Computed values

ordered Hf₀.₅Zr₀.₅S₂ (C2/m, #12), nanosheet, layer number N = 1; PBE0@PBE; ionization energy: 7.25 eV
InGaAlP₃ (Cm, #8), (010) surface plane, thickness t = 7.9 Å; r2SCAN meta-GGA; ionization energy: 5.71 eV
ScTlSe₂ (R-3m, #166), (11-20) surface plane, thickness t = 5.9 Å; GGA-PBE; ionization energy: 4.32 eV
Li₂FCl (P3m1, #156), (11-20) surface plane, thickness t = 7.1 Å; r2SCAN meta-GGA; ionization energy: 7.57 eV
CsI₃ (Pnma, #62), (010) surface plane, thickness t = 10.2 Å; optB88-vdW; ionization energy: 5.85 eV
In₃P₂Sb (I-4m2, #119), (100) surface plane, thickness t = 8.6 Å; DFT-LDA; ionization energy: 4.89 eV
beta-GaSe (P6₃/mmc, #194), nanosheet, 4-layer-thick film; HSE06 hybrid DFT; ionization energy: 5.65 eV [experiment: GaSe (phase not stated): ionisation energy 5.4 eV]
HfTiO4 (P21212), (010) surface, 10.1 Å film; GGA-PBEsol; ionization energy: 6.79 eV
ordered WSe₀.₂₅S₁.₇₅ (R3m, #160), nanosheet, layer number N = 1; r2SCAN meta-GGA (remark: doubtful); ionization energy: 5.91 eV
low cristobalite (SiO₂), (001) surface plane, thickness t = 8.8 Å; GGA-PBEsol; ionization energy: 8.09 eV [experiment: SiO2 (amorphous): ionisation energy 9.4 eV]
In₃TeSeS (Cm, #8), nanosheet, layer number N = 1; r²SCAN+D4; ionization energy: 6.09 eV
anatase-type ZrO₂, (110) surface plane, thickness t = 4.2 Å; GGA-PBE; ionization energy: 5.26 eV
perovskite LaScO₃, (100) surface plane, thickness t = 8.6 Å; GGA-PBE; ionization energy: 5.53 eV
KAgSb₂S₄ (C2, #5), (100) surface plane, thickness t = 6.8 Å; PBE+D3; ionization energy: 4.81 eV
Si3Ge2Sn (P3m1), (11-20) surface, 4.0 Å film, hydrogen-capped; DFT-LDA; ionization energy: 5.11 eV
MgSiP₂ (Pna2₁, #33), (010) surface plane, thickness t = 12.1 Å; HSE06 hybrid DFT; ionization energy: 6.14 eV
GeSiCSn (P3m1, #156), (11-20) surface plane, thickness t = 3.7 Å; GGA-PBEsol; ionization energy: 4.84 eV
thenardite (Na2SO4) (Fddd), (001) surface, 15.6 Å film; HSE06@PBE; ionization energy: 8.36 eV
HfSTe, sheet, under +2% of biaxial strain in its plane; MS2 (remark: doubtful); ionization energy: 5.03 eV
chalcopyrite AgGaS₂, (110) surface plane, thickness t = 8.0 Å; GGA-PBE; ionization energy: 5.95 eV
GeSiO4 (Pmn21), (100) surface, 8.4 Å film; HSE06@PBE; ionization energy: 8.29 eV
wurtzite BN, (10-10) surface plane, thickness t = 4.4 Å; GGA-PBE; ionization energy: 5.68 eV
TiSTe, neutral tellurium-on-titanium antisite defect (Te_Ti) in a sheet, biaxial strain ε∥ = +3%, cell size 36 atoms; r²SCAN+D3(BJ)-ATM (remark: doubtful); ionization energy: 5.00 eV
monoclinic HfO₂, (010) surface plane, thickness t = 10.3 Å; GGA-PBEsol; ionization energy: 3.66 eV
Ge2Sb2Te5 (Cm), (010) surface, 6.0 Å film; r2SCAN meta-GGA; ionization energy: 4.59 eV
InAs, (110) thin film, roughly 11 angstroms thick; PBE+D3(BJ); ionization energy: 4.83 eV
RbYCdAs2 (Cmc21), (010) surface, 7.5 Å film; PBE0@PBE; ionization energy: 4.09 eV
CuInSe₂ (P3m1, #156), (11-20) surface plane, thickness t = 8.1 Å; GGA-PBEsol; ionization energy: 5.12 eV [experiment: CuInSe2 (I-42d): ionisation energy 5.65 eV (single crystal, (011) face, photoelectron spectroscopy)]
ScInAlN₃ (Imm2, #44), (010) surface plane, thickness t = 8.9 Å; GGA-PBEsol; ionization energy: 4.41 eV
CaCl2, (001) film, about 10 Å thick, with Ba for the outermost Ca; GGA-PBEsol; ionization energy: 5.38 eV
ordered Mg₀.₅Zn₀.₅O (R-3m, #166), (10-10) surface plane, thickness t = 4.3 Å; HSE06@PBE; ionization energy: 5.53 eV
GeSi₄C (Imm2, #44), (010) surface plane, thickness t = 3.6 Å; GGA-PBEsol; ionization energy: 4.40 eV